DFT results

InBN2 [P3m1] | PBEsol | mean electron effective mass: 0.17 electron masses
Cs$_{2}$PbHgBr$_{6}$ [#123], under an applied pressure of 3 GPa | SevenNet-0 (machine-learned potential) | volume: 36 Å³ per atom
cubic PbHfO$_{3}$ [#221], Pmmm initial structure | HSE06 | computed band gap: 3.5 eV [measured: PbHfO3 (perovskite, Pbam): band gap 3.4 eV (optical measurement)]
YGa$_{2}$AlO$_{6}$ [#146] | PBE | hole mass (harmonic mean over directions): 2.450 m_e
VReSTe$_{3}$ [#156], under an applied pressure of 2 GPa | r²SCAN+D3(BJ) | density of states within about 0.2 eV of the Fermi level: 0.942 states/eV per atom
Hg2Zn5S6Se [R3m] | SevenNet-l3i5 (machine-learned potential) | volume: 22 Å³ per atom
ordered Ge$_{0.5}$Si$_{0.5}$O$_{2}$ [#119] | MACE-MPA-0 (machine-learned potential) | volume: 10 Å³ per atom
LiAg$_{2}$P [#225] | PBE | density of states within about 0.2 eV of the Fermi level: 0.121 states/eV per atom